Simulation summary

At the r2SCAN+SOC level, a sheet of WSeS shows a theoretical band gap of 1.5 eV.
At the DFT (r2SCAN) level, monoclinic Ta₅NbC₃ (Cm) (-3% biaxial strain in the (100) plane) shows a density of states within about 0.2 eV of the Fermi level of 0.214 states/eV per atom, an energy relative to the unstrained cell of 43.67 meV/atom and a mean in-plane stress, positive in tension of -17.67 GPa.
According to DFT-PBEsol, an isolated sheet of InSbS₃ has a mean distance to the nearest neighbour of 2.627 Å, a height between the outermost atoms of 6.144 Å, a lattice constant a of 3.841 Å and a mean distance from the S site to its first shell of neighbours of 2.705 Å.
At the DFT-PBEsol level, BaSrPbSnO6 (P3m1) shows a mean electron mass of 0.44 m_e.
At the DFT-PBEsol level, rhombohedral ordered Ga₀.₅Al₀.₅P₀.₅Sb₀.₅ (R3m) (remark: doubtful: it includes the strain energy of another functional's geometry) shows an energy of formation of -0.2 eV/atom.
At the SCAN level, orthorhombic ordered Sn₀.₂₅Ge₀.₅Si₀.₂₅O₂ (Imm2) shows a theoretical band gap of 2.3 eV.
Measurements on unstrained TiO2 (anatase, I41/amd) find a band gap of 3.3 eV (approximate value). According to DFT-PBE, trigonal titanium(IV) oxide (TiO₂) (P3₁21) (on the lattice of SnO2) has a theoretical band gap of 3.6 eV.
According to DFT-PBEsol, orthorhombic ordered Na₀.₅Li₀.₅InSe₂ (C222₁) has a density of 4.081 g/cm³, a mean distance to the nearest neighbour of 2.596 Å, a lattice constant a of 9.879 Å, a lattice constant b of 10.38 Å, a lattice constant c of 9.134 Å and a mean distance from the In site to its 4 nearest neighbours of 2.591 Å.
According to r2SCAN+rVV10, LaZn (Pm-3m) has a density of states within about 0.2 eV of the Fermi level of 0.992 states/eV per atom and a mean Fermi velocity of 4.121 10⁵ m/s.
At the optB88-vdW level, Pb2Si4C3Ge3 (P3m1) shows a density of states within about 0.4 eV of the Fermi level of 0.249 states/eV per atom.
Experimentally, AlPO4 (P3121) has a formation enthalpy of -1734 kJ/mol, or -2.995 eV/atom (298.15 K, HF solution calorimetry of Juza et al.). According to DFT (r2SCAN), alpha-berlinite (aluminium orthophosphate) (remark: doubtful: it includes the strain energy of another functional's geometry) has an energy of formation of -2.9 eV/atom.
At the PET-OMat-S (machine-learned potential) level, hexagonal Hf₃P₂S₃ (P6̄2m) (remark: without LO-TO splitting) shows a top optical phonon of 396 cm-1.
In experiments on NiSb (P63/mmc), the volume is 17.22 Å³/atom (diffraction). At the DFT-PBEsol level, cubic nickel monoantimonide (NiSb) (F4̄3m) shows a volume of 23 Å³/atom.
According to SevenNet-l3i5 (machine-learned potential), tetragonal Nb₂S₅ (I4/mmm) (remark: doubtful: it relaxed to a cell whose proportions differ from the given one's by over 8%) has a bulk modulus of 53 GPa.
At the DFT-PBEsol level, orthorhombic Zr₂TiN₃ (Immm) shows a density of states within about 0.2 eV of the Fermi level of 0.406 states/eV per atom.
At the DFT-PBE level, rhombohedral CdMnSeTe (R3̄m) (remark: doubtful: it relaxed to a cell whose proportions differ from the given one's by over 8%) shows a volume of 25 Å³/atom.